Computed values

Q: What does DFT (r2SCAN) give for AlGe$_2$N$_3$ (P$\bar{6}$m2, No. 187)?
A: The formation energy is -0.29 eV/atom.

Q: What does hybrid DFT (HSE06) give for CaCO3 (P212121)?
A: The theoretical E$_g$ is 7.61 eV.

Q: What does r2SCAN+rVV10 give for the (100) As$_2$Se$_3$ surface (C2/m, No. 12)?
A: The surface energy σ is 0.20 J/m2.

Task: estimate the hybrid DFT (HSE06) result for Pb$_3$Sn$_2$GeTe$_6$ (P$\bar{3}$m1, No. 164).
Answer: theoretical direct band gap 0.62 eV

Q: What does DFT (r2SCAN) give for the (10$\bar{1}$) CaB$_2$O$_4$ surface (P2$_1$/c, No. 14)?
A: The surface energy σ is 1.04 J/m2.

Q: What does DFT (r2SCAN) give for Pt$_4$Ge (I4$_1$/amd, No. 141)?
A: The formation energy is -0.24 eV/atom.

Q: What does DFT (r2SCAN) give for TaSiN3 (Pc)?
A: The calculated density is 7.09 g/cm3, the formation energy with respect to competing phases is 53 meV atom⁻¹ and the cohesive energy is 6.62 eV/atom.

Task: estimate the DFT-PBEsol result for Hf6Nb2Mn11 (P-6m2).
Answer: calculated density 11.50 g/cm3, formation energy with respect to competing phases 14 meV atom⁻¹ and density of states at the Fermi level 1.13 per eV per atom

Task: estimate the r2SCAN+U+rVV10 result for SnMo2O6 (P21/c).
Answer: calculated density 6.42 g/cm3 and formation energy with respect to competing phases 12 meV atom⁻¹

Task: estimate the r2SCAN+U result for CuFeRh$_2$O$_5$ (P$\bar{6}$m2, No. 187).
Answer: formation energy with respect to competing phases 20 meV atom⁻¹

Task: estimate the r2SCAN+U result for Sr$_3$NiO$_5$ (Pnma, No. 62).
Answer: formation energy -2.29 eV/atom

Task: estimate the r2SCAN+rVV10 result for MnAg$_6$O$_2$ (P$\bar{3}$m1, No. 164).
Answer: formation energy -0.65 eV/atom

Task: estimate the DFT (r2SCAN) result for MnPd$_7$ (Fm$\bar{3}$m, No. 225).
Answer: elastic shear modulus 58 GPa and tensile modulus 157 GPa

Task: estimate the hybrid DFT (HSE06) result for KFeO$_2$ (I$\bar{4}$2d, No. 122).
Answer: theoretical E$_g$ 4.62 eV

Q: What does DFT (r2SCAN) give for the (100) NaLi$_2$B$_3$C$_3$ surface (Pnma, No. 62)?
A: The vacuum work function is 2.49 eV.

Task: estimate the DFT (r2SCAN) result for GaBAs$_2$ (I$\bar{4}$2d, No. 122).
Answer: net magnetization 0.00 μB per atom

When Ag2SO4 (Fddd) is measured, the formation enthalpy is -716 kJ/mol (298.15 K, evaluated thermochemical table).
Task: estimate the r2SCAN+rVV10 result for thenardite-type Ag$_2$SO$_4$.
Answer: formation energy -1.01 eV/atom

Q: What does hybrid DFT (HSE06) give for BaLaGaReO6 (P-43m)?
A: The net magnetization is 0.15 μB per atom.

Q: What does r2SCAN+rVV10 give for PtWCl$_6$ (P$\bar{1}$, No. 2)?
A: The volume is 26.9 Å3/atom.

Q: What does DFT (r2SCAN) give for Ru$_{35}$BeO$_2$ (P3m1, No. 156)?
A: The formation energy is -0.17 eV/atom.

Task: estimate the DFT (r2SCAN) result for RuNb$_2$O$_5$ (Cm, No. 8).
Answer: formation energy -2.44 eV/atom

Q: What does DFT (r2SCAN) give for LaVMn$_2$ (P2$_1$/c, No. 14)?
A: The calculated density is 6.08 g/cm3, the formation energy with respect to competing phases is 39 meV atom⁻¹, the cohesive energy is 3.85 eV/atom and the density of states at the Fermi level is 0.70 per eV per atom.

Q: What does DFT (r2SCAN) give for LiAl(CN$_2$)$_2$ (Pbcn, No. 60)?
A: The calculated density is 2.39 g/cm3, the formation energy with respect to competing phases is -3 meV atom⁻¹ and the cohesive energy is 5.60 eV/atom.

Task: estimate the r2SCAN+rVV10 result for Pt$_2$ScInTe$_5$ (P3m1, No. 156).
Answer: volume 27.1 Å3/atom

Q: What does DFT (r2SCAN) give for LiLaGe (P63mc)?
A: The formation energy is -0.77 eV/atom.

In experiments on ZnO2 (Pa-3), the formation enthalpy is -300 kJ/mol.
Task: estimate the DFT (r2SCAN) result for pyrite-type ZnO$_2$.
Answer: formation energy -0.89 eV/atom

Task: estimate the DFT (r2SCAN) result for Cs$_2$Cm$_2$O$_5$ (Pbam, No. 55).
Answer: formation energy -2.41 eV/atom

Task: estimate the DFT (r2SCAN) result for Zn$_4$In$_2$O$_6$(O$_2$) (P2/m, No. 10).
Answer: volume 12.1 Å3/atom

Task: estimate the DFT (r2SCAN) result for CdSnBr6 (R-3).
Answer: compression modulus 24 GPa

Task: estimate the DFT (r2SCAN) result for the (211) Co$_8$B surface (Fm$\bar{3}$m, No. 225).
Answer: vacuum work function 4.67 eV

Task: estimate the hybrid DFT (HSE06) result for Zn3Si7P6 (I-43m).
Answer: bulk modulus calculated with the HSE06 hybrid functional 92 GPa, shear modulus calculated with the HSE06 hybrid functional 59 GPa and Young's modulus E from the HSE06 hybrid functional 146 GPa

Q: What does DFT (r2SCAN) give for Sr$_2$IrSiSe$_6$ (P2$_1$, No. 4)?
A: The volume is 26.6 Å3/atom.